PET-OMAD-S (machine-learned potential) gives half-Heusler ZrCoBi (-1.5% uniaxial strain along [110]) (remark: without LO-TO splitting) a top zone-centre optical mode of 228 cm^-1.
MEAM (force field) gives CoCu2 (I4/mmm) (remark: without LO-TO splitting) a top zone-centre optical mode of 213 cm^-1.
DFT-PBEsol gives GaAl3N4 (P3m1) (-1.5% biaxial strain in the (0001) plane) (remark: without LO-TO splitting) a top zone-centre optical mode of 823 cm^-1.
DFT-PBEsol gives stannite Cu2CdSiTe4 (I-42m) (at 2 GPa) (remark: without LO-TO splitting) a top zone-centre optical mode of 367 cm^-1.
DFT-PBEsol gives ZrPtGe (F-43m) (remark: without LO-TO splitting) a top zone-centre optical mode of 213 cm^-1.
DFT-r2SCAN gives WO3 (P4/nmm) (remark: without LO-TO splitting) a top zone-centre optical mode of 1056 cm^-1.
MACE-MPA-0 (machine-learned potential) predicts that YGaO3 (R-3c) (remark: without LO-TO splitting) has a top zone-centre optical mode of 684 cm^-1.
bond-order (force field) gives zinc-blende CdTe (+2.4% biaxial strain in the (001) plane) (remark: without LO-TO splitting) a top zone-centre optical mode of 181 cm^-1. Experimentally, unstrained CdTe (F-43m) has a highest zone-centre phonon of 141 cm⁻¹ (Raman scattering).
DFT-PBEsol gives Cu2O (Pn-3m) (+2.4% biaxial strain in the (001) plane) (remark: without LO-TO splitting) a top zone-centre optical mode of 661 cm^-1. Measurements on unstrained Cu2O (cuprite, Pn-3m) find a highest zone-centre phonon of 605 cm⁻¹ (single crystal, infrared reflectance with Kramers-Kronig transformation).
revPBE gives β-CuCl (-0.8% uniaxial strain along [1-100]) (remark: without LO-TO splitting) a top zone-centre optical mode of 221 cm^-1. In the lab, unstrained CuCl (F-43m) shows a highest zone-centre phonon of 166 cm⁻¹ (4.2 K, inelastic neutron scattering).
DFT-PBE gives wurtzite CdSe (P63mc) (remark: without LO-TO splitting) a top zone-centre optical mode of 173 cm^-1.
DFT-PBE predicts that fluorite-type CoSi2 (Fm-3m) (+1.5% biaxial strain in the (001) plane, other dimensions held) (remark: without LO-TO splitting) has a top zone-centre optical mode of 314 cm^-1.